Calculated properties

Formula; Space group; Case; Method; Remark; Result; measured
hexagonal boron nitride; P63/mmc, #194; under biaxial strain of +1% in the (0001) plane, other dimensions fixed; vdW-DF-C09; doubtful; hole eff. mass (directional harmonic avg.) 1.114 m₀; -
tetragonal Ba2O6PbW; I4/m, #87; -; GGA-PBEsol; without LO-TO splitting; highest optical phonon frequency at Γ 785 cm^-1; -
tetragonal AIS; -; -; DFT-LDA; -; ΔEf -0.5 eV per atom; -
tetragonal Li2NbSe6Ta; P4/m, #83; -; r²SCAN; -; density of states within about 0.2 eV of the Fermi energy 0.211 states/eV per atom; -
orthorhombic GaHf2Rh; Pmmm, #47; -; WC; -; "density of states within about 0.2 eV of the Fermi energy 0.841 states/eV per atom; average Fermi velocity 3.881 10⁵ m/s"; -
tetragonal Al12ScZr3; P4mm, #99; -; GGA-PBE; -; average volume per atom 17 Å³/atom; -
trigonal Mo2S3Se; P3m1, #156; uniaxially strained by -1% along [0001]; PBE+D3(BJ); -; "unit-cell edge length a 3.181 Å; c lattice constant 12.11 Å; volumetric mass density 5.745 g/cm³; nearest-neighbor distance averaged over all atoms 2.420 Å; distance from molybdenum to the closest atom in its first coordination shell 2.396 Å; distance from Mo to its farthest first-shell neighbor 2.517 Å"; -
tetragonal InN2Sc; P4/mmm, #123; -; GW (G0W0 from LDA); -; computed band gap Eg 1.0 eV; -
tetragonal Li2O6WZr; P4/m, #83; -; PBE+U; without LO-TO splitting; highest optical phonon frequency at Γ 851 cm^-1; -
rhombohedral gallium(III) phosphide; R-3m, #166; -; SCAN; doubtful: it includes the strain energy of another functional's geometry; ΔEf -0.3 eV per atom; GaP (cubic, F-43m): formation enthalpy = -102.5 kJ/mol (298 K)
L12 CuNi3; -; P = 8 GPa; r²SCAN; -; "average Fermi velocity 3.610 10⁵ m/s; largest local spin magnetic moment μ_spin 0.598 Bohr magnetons"; -
cubic Al4As3Sb; P-43m, #215; -; GGA-PBE; -; "stiffness matrix element C44 46.30 GPa; Poisson's ratio (Hill) 0.254; empirically predicted hardness HV 5.492 GPa; longitudinal wave speed cL in a polycrystal 5.423 km/s; S-wave velocity of the polycrystalline material 3.112 km/s; ΘD (elastic) 351.4 K"; -
cubic AuMn; Pm-3m, #221; at the lattice parameters of MnZn; LDA (VWN); -; "density of states within about 0.4 eV of the Fermi energy 0.649 states/eV per atom; largest local spin magnetic moment μ_spin 3.380 Bohr magnetons"; unstrained AuMn (body-centred tetragonal, c/a < 1, P4/mmm): ordered moment = 4.2 μB (for Mn)
orthorhombic Al3Cu2Ir; Fmm2, #42; -; r²SCAN; -; "unit-cell edge length a 4.610 Å; unit cell dimension b 8.296 Å; c lattice constant 8.594 Å; volumetric mass density 8.090 g/cm³; nearest-neighbor distance averaged over all atoms 2.416 Å; distance from copper to the closest atom in its first coordination shell 2.305 Å"; -
monoclinic AlFeO4Sr; C2, #5; -; r²SCAN; -; net magnetization 0.0 μB/atom; -
NaMo6Se8; R-3; +3% biaxial strain in the (10-10) plane, other dimensions held; GFN1-xTB (tight binding); -; "density of states within about 0.4 eV of the Fermi energy 0.978 states/eV per atom; energy relative to the unstrained structure 15.46 meV per atom; average of the two in-plane principal stresses (tension taken as positive) 3.514 GPa"; -
WMoAl10; P312; at 8 GPa; MS2; -; computed band gap Eg 0.0 eV; -
hexagonal Mn4O8Sc; P63mc, #186; -; r²SCAN; -; net magnetization 1.2 μB/atom; -
Ga2SSe; -; ultrathin sheet, in-plane εxx = εyy = +1%; PET-OMAD-S (machine-learned potential); -; "energy relative to the unstrained structure 1.660 meV per atom; mean in-plane stress (σxx + σyy)/2 (negative in compression) 0.897 N/m"; -
trigonal Mo2SSe3; P3m1, #156; +2% (0001) biaxial strain; PBE+D3(BJ); -; electron band mass 0.69 m₀; -
rhombohedral O3SbTl; R-3, #148; -; PET-OMAD-S (machine-learned potential); -; average volume per atom 18 Å³/atom; O3SbTl (P6322): volume = 17.40 Å³/atom (diffraction)
rhombohedral BiCr3Li2O8; R-3m, #166; -; r²SCAN; -; net magnetization 0.0 μB/atom; -
MgZnGe2O6; R3; +4.5% biaxial strain in the (0001) plane; rigid-ion Morse (force field); -; average volume per atom 10 Å³/atom; -
trirutile cobalt(II) tantalate; -; -; GGA-PBEsol; -; average volume per atom 11 Å³/atom; volume = 11.43 Å³/atom (diffraction)
alpha-O4Sr2V; -; -; GGA-PBEsol; -; "density of states within about 0.2 eV of the Fermi energy 0.320 states/eV per atom; spin polarisation in the vicinity of the Fermi level 81.87 %; largest local spin magnetic moment μ_spin 0.742 Bohr magnetons"; -
cubic sodium yttrium chloride; Fm-3m, #225; -; r²SCAN; -; E − E(P21/c) 154.1 meV per atom; -
monoclinic Al4Ga4NP7; Cm, #8; -; DFT-LDA; doubtful: the gap is so narrow that the bands may be inverted; electron band mass 0.17 m₀; -
rhombohedral lithium gallium sulfide; R-3m, #166; -; PET-OMat-S (machine-learned potential); -; ΔEf -0.9 eV per atom; -
L12 Ag3Au; Pm-3m; -; GGA-PBEsol; without LO-TO splitting; highest optical phonon frequency at Γ 173 cm^-1; -
gallium(III) arsenide; -; uniaxial strain ∥ [111]: -4.5%, transverse dimensions constant; bond-order (force field); -; "energy relative to the unstrained structure 20.74 meV per atom; applied uniaxial stress (σ > 0 for tension) -6.615 GPa"; -
δ-tungsten mononitride; -; -; r²SCAN; -; "density of states within about 0.2 eV of the Fermi energy 0.485 states/eV per atom; average Fermi velocity 7.380 10⁵ m/s; isotropic shear modulus μ (Hill approximation) 187.6 GPa; Young's modulus (Voigt–Reuss–Hill average) 489.2 GPa; stiffness matrix element C11 697.4 GPa; stiffness matrix element C12 204.4 GPa"; WN (phase not stated): Young's modulus = 390 GPa (single crystal)
TiMo; Cmmm; -1.6% uniaxial strain along [010]; EAM (force field); "doubtful: it relaxed to a cell whose proportions differ from the given one's by over 8%; without LO-TO splitting"; highest optical phonon frequency at Γ 294 cm^-1; -